Calculated properties

With PBE, we obtain for SnCuAg$_{2}$ (Pmm2) (under 10 GPa) a longest Ag bond length in the first coordination shell of 2.939 Å and a (V − V$_{0}$)/V$_{0}$ of -8.724 %. Calculations on a sheet of GeGa$_{2}$Te$_{4}$ with PBEsol (remark: doubtful) yield an electronic density of states near the Fermi level (within about 0.2 eV) of 0.225 states/eV per atom. With HSE06, we obtain for Pb$_{3}$Sn$_{3}$Si$_{2}$ (P3m1) (-1% [1$\bar{1}$00] uniaxial strain) (remark: doubtful: it includes the strain energy of another functional's geometry) a strain energy per atom of 1.492 meV per atom. Calculations on magnesium oxide (R$\bar{3}$m) with PET-MAD-S 1.6 (machine-learned potential) yield a volume of 9.4 Å^3/atom. Experiment gives MgO (Fm-3m) a volume of 9.33 Å³/atom (diffraction). Calculations on Y2ScInN4 (Cm) with LDA (VWN) yield an electron effective mass m* of 0.37 m0. Calculations on MgIn2GeO6 (R3) with PBE+D3 yield a calculated E$_{g}$ (direct) of 1.794 eV. With HSE06, we obtain for rutile magnesium fluoride (P4$_{2}$/mnm) (+0.8% [110] uniaxial strain) a calculated E$_{g}$ (direct) of 9.124 eV. Experiment gives unstrained MgF2 (P42/mnm) a band gap of 12.0 eV. With PBEsol, we obtain for Ge$_{4}$S$_{2}$SeTe (Cm) (remark: doubtful: the gap is so narrow that the bands may be inverted) a hole eff. mass (directional harmonic avg.) of 0.456 m0. Calculations on lanthanum copper oxysulfide (P4/nmm) (+3% strain along the [110] axis, no transverse cell relaxation) with HSEsol yield a calculated E$_{gap}$ of 2.81 eV. Experimentally, unstrained LaCuOS (tetragonal layered LaCuOS-type, P4/nmm) has a band gap of 3.14 eV (powder, optical absorption edge). Calculations on WO3 (P4/nmm) with PBEsol (remark: doubtful: it includes the strain energy of another functional's geometry) yield a ΔE$_{f}$ of -2.18 eV/atom. Measurements on WO3 (yellow, P21/c) find a formation enthalpy of -840 kJ/mol (298 K). Calculations on NiFe$_{4}$ (C2/m) with PBE yield a min. Fe–1NN distance of 2.463 Å and a longest Fe bond length in the first coordination shell of 2.652 Å. Calculations on VTaSe$_{5}$ (I4mm) (under 1 GPa) with vdW-DF-cx yield a net magnetization of 0.03 μB per atom. With PBEsol, we obtain for BaSnN2C2S2Cl2 (Pm) (remark: doubtful) a hole eff. mass (directional harmonic avg.) of 0.958 m0. With PBE+D3(BJ), we obtain for MgZnSi2O6 (R3) (remark: doubtful) a hole eff. mass (directional harmonic avg.) of 2.304 m0. With rev-vdW-DF2, we obtain for SnSc2Te4 (R-3m) a crystallographic density D$_{x}$ of 5.578 g/cm3, an average distance from each atom to its closest neighbor of 2.954 Å, an a of 4.214 Å, a c-axis length of 41.74 Å and an average distance from the Sc site to its 6 nearest neighbors of 2.957 Å. With PBEsol, we obtain for Zn$_{8}$S$_{5}$Se$_{3}$ (P3m1) a calculated E$_{g}$ (direct) of 1.385 eV. Calculations on Ni$_{4}$Pt$_{4}$Ge$_{3}$Si$_{5}$ (Pm) with PET-OMat-S (machine-learned potential) yield a shear modulus (VRH average) of 60.01 GPa and an E$_{VRH}$ of 159.2 GPa. Calculations on GaScN$_{2}$ (P3m1) (at the lattice parameters of InGaN$_{2}$) with MACE-MPA-0 (machine-learned potential) yield a shear modulus (VRH average) of 44.98 GPa, an E$_{VRH}$ of 115.2 GPa, an elastic constant C$_{11}$ of 162.9 GPa, an elastic constant C$_{12}$ of 55.17 GPa, an elastic constant C$_{13}$ of 46.21 GPa and an elastic constant C$_{33}$ of 164.8 GPa. Calculations on WCs$_{2}$Br$_{3}$I$_{3}$ (R3m) with PBE yield a volume of 41.7 Å^3/atom. Calculations on MoTiS$_{4}$ (P$\bar{6}$m2) (+1.5% equibiaxial strain in (0001)) with r2SCAN+D3(BJ) (remark: doubtful) yield an electronic density of states near the Fermi level (within about 0.2 eV) of 0.171 states/eV per atom. With PBEsol, we obtain for GaSc$_{2}$YN$_{4}$ (I4/mmm) a volume of 11.7 Å^3/atom. With r2SCAN+D3(BJ), we obtain for bismuth selenoiodide (Pnma) (at the lattice parameters of BiSI) (remark: doubtful) a hole eff. mass (directional harmonic avg.) of 0.574 m0. With HSEsol, we obtain for GaIn$_{3}$N$_{4}$ (Pm) (+3% [010] uniaxial strain) a calculated E$_{gap}$ of 0.96 eV. Calculations on MnNiGaSn (F-43m) with PET-OMat-S (machine-learned potential) yield a frequency of the lowest Γ-point optical mode (negative values denote imaginary frequencies) of 84.68 cm⁻¹.